Simulation summary

Task: estimate the the RPA on formation and cohesion (on r2SCAN's orbitals) result for chalcopyrite CuBSe$_2$.
Answer: random-phase-approximation (RPA) formation energy -0.27 eV/atom and cohesive energy in the random-phase approximation 3.66 eV/atom

Task: estimate the r2SCAN result for Cu$_2$TcI$_6$ (P2$_1$/c, #14).
Answer: bulk modulus 8 GPa

Task: estimate the r2SCAN result for TiAg$_3$ (P4/nmm, #129).
Answer: formation energy from the elements 0.0 eV/atom

Task: estimate the r2SCAN+rVV10 result for Sr₂Cu(OH)₆ (strontium hexahydroxocuprate(II)) (P2₁/c).
Answer: bulk modulus 69 GPa

Task: estimate the the RPA on the volume (on r2SCAN's orbitals) result for HfCuSiAs (P4/nmm, #129).
Answer: equilibrium volume V$_0$ within the random phase approximation (RPA) 15.92 Å³/atom

Q: What does r2SCAN give for Zn$_2$GeSiAs$_4$ (I$\bar{4}$, #82)?
A: The D$_{calc}$ is 5.01 g/cm^3, the signed distance to the hull of all other phases (positive above) is 0 meV/atom and the cohesive energy E$_c$ is 3.13 eV/atom.

Task: estimate the AFQMC on cohesion (against r2SCAN+rVV10) result for LiAgF$_2$ (R$\bar{3}$m, #166).
Answer: ΔE$_{coh}$ (AFQMC − DFT) -0.14 eV/atom

Task: estimate the r2SCAN result for SrZnGe2 (Cmcm).
Answer: shear modulus of elasticity 31 GPa and Young's modulus 79 GPa

Task: estimate the r2SCAN result for Au$_8$Cd(301) surface (I4/mmm, #139).
Answer: specific surface energy 0.8 J m-2

Q: What does r2SCAN give for NdMg2FeO6 (Pc)?
A: The V/N is 11 Å³/atom.

Task: estimate the r2SCAN result for Mg$_3$Ru$_2$ (P4$_1$32, #213).
Answer: V/N 16 Å³/atom
As measured, it has a volume of 16.63 Å³/atom (diffraction).

Task: estimate the DD-RSH-CAM with spin-orbit coupling result for LaAgZnAs$_2$ (P2$_1$/m, #11).
Answer: computed E$_g$^dir − E$_g$ (DD-RSH-CAM) 0.11 eV

Q: What does r2SCAN give for inverse Heusler Fe$_2$CoGa(110) surface?
A: The E$_{vac}$ − E$_F$ is 4.7 eV.

Task: estimate the r2SCAN result for RuNbO$_4$(100) surface (I4$_1$md, #109).
Answer: specific surface energy 1.1 J m-2

Task: estimate the HSE06 result for BaPbO$_2$ (C2/c, #15).
Answer: computed E$_g$^dir 2.65 eV and computed band-gap energy (incl. SOC) 2.58 eV

Q: What does r2SCAN+U give for Cs$_3$Co$_2$F$_9$ (C2/c, #15)?
A: The bulk modulus is 24 GPa.